According to CHGNet 0.3.0 (machine-learned potential), the (100) surface of Ba2Mn2OSe2F2 [I4/mmm] (6.4 Å film) has a surface energy of 0.46 J/m². At the PBEsol level, the (11-20) surface of Al2NP [R3m] (5.2 Å film) shows an electron affinity of 4.44 eV. At the HSEsol level, an ultrathin sheet of Bi2SbAsSe3Te3 (remark: doubtful) shows an ionization potential of 5.82 eV. According to RPBE, Pt3Cs2S4 [#69] (remark: doubtful: it relaxed to a cell whose proportions differ from the given one's by over 8%) has a formation energy of -0.72 eV per atom. At the LDA (VWN) level, NbTa2Ge6 [#21] shows a density of states within about 0.4 eV of the Fermi level of 0.349 states/eV per atom. According to PBEsol, Ni2Co2FeAl3 [#107] has a density of 6.761 g/cm³, a mean distance to the nearest neighbour of 2.437 Å, a lattice constant a of 4.047 Å, a lattice constant c of 11.16 Å, a mean distance from Fe to its 14 nearest neighbours of 2.609 Å and a mean distance from Al to its 14 nearest neighbours of 2.625 Å. At the PBEsol level, PbZn [#221] shows a calculated band gap of 0.00 eV. In the lab, Ga2InAu2 (P63/mmc) shows a = 4.21, c = 12.986 Å (single crystal, 293 K, single-crystal X-ray diffraction). At the r²SCAN level, Ga2InAu2 [#194] shows a lattice constant a of 4.216 Å and a lattice constant c of 13.09 Å. According to r2SCAN+D4, the (11-20) surface of Cd2PCl [#160] (slab thickness = 10.8 Å) has a calculated smallest direct gap of 1.155 eV. According to PBEsol, GaIn3Sb3P [#6] has a volume of 30.7 Å³ per atom. At the LDA level, the (001) surface of orthorhombic NiTiSi [#62] (slab thickness = 14.1 Å) shows a work function of 3.77 eV. At the PET-OMAD-S (machine-learned potential) level, Al2Ga2Sb3As [#42] shows a shear modulus (Hill average) of 30.28 GPa, a Young's modulus (Hill average) of 76.56 GPa, a highest zone-centre vibration of the computed cell of 333.4 cm⁻¹ and an energy of mixing from GaAlSb2 and GaAlAs2 in the P-4m2 structure of 9.928 meV/atom.